HSE06 predicts that baddeleyite-type NbON (P21/c) has a calculated smallest valence-to-conduction band separation at the same k-point of 2.88 eV. Experiment gives NbON (P21/c) a band gap of 2.1 eV (film).

PBE predicts that Ca3Ga2N4 (C2/c) has a ρ of 4.16 g/cc, an E<sub>compound</sub> − E<sub>competing</sub> phases of -18 meV per atom and an atomisation energy per atom of 4.28 eV/atom. Experiment gives it a density of 4.211 g/cm³ (α, monoclinic, X-ray density).

HSE06 predicts that Bi4 S3 Te3 (R3m, rhombohedral) has a calculated smallest valence-to-conduction band separation at the same k-point of 0.76 eV. Experimentally, Bi2Te1.5S1.5 (alloy, R-3m) has a band gap of 0.2 eV (ARPES at 10-80 K).

r2SCAN gives Li5Sn (F-43m) a ΔE<sub>f</sub> of -0.24 eV/atom.

r2SCAN gives I2 O1 Sr2 (Ibam, orthorhombic) a ΔE<sub>f</sub> of -2.40 eV/atom.

r2SCAN+rVV10 gives Ba1 Cl4 Li2 (I-42m, tetragonal) a ρ of 2.85 g/cc, an E<sub>compound</sub> − E<sub>competing</sub> phases of 167 meV per atom and an atomisation energy per atom of 3.88 eV/atom.

r2SCAN+rVV10 gives Cd1 F3 Tl1 (I4/mcm, tetragonal) a mean atomic volume of 16.6 Å³ per atom.

r2SCAN+U, with Yb²⁺ and U = 5 eV predicts that La2 Sb4 Yb1 (P-4m2, tetragonal) (U: 5, valence: 2) has a r2SCAN+U energy of the highest occupied 4f state of -0.5 eV.

r2SCAN+U gives H1 Li1 Ni1 O5 S1 (P-1, triclinic) a magnetization M of 0.00 Bohr magnetons per atom.

r2SCAN predicts that Al1 As1 Ca2 Mn1 O3 (P4/nmm, tetragonal) has a ρ of 4.31 g/cc, an E<sub>compound</sub> − E<sub>competing</sub> phases of 26 meV per atom and an atomisation energy per atom of 5.32 eV/atom.

HSE06 gives As4 B1 Ge3 Rh1 (P1, triclinic) a calculated smallest valence-to-conduction band separation at the same k-point of 1.27 eV.

r2SCAN predicts that Ga1 O4 P1 (C2, monoclinic) has a ρ of 2.67 g/cc and an atomisation energy per atom of 5.21 eV/atom. Experimentally, Ga1 O4 P1 (trigonal (quartz form), P3121) has a density of 3.54 g/cm³ (X-ray density).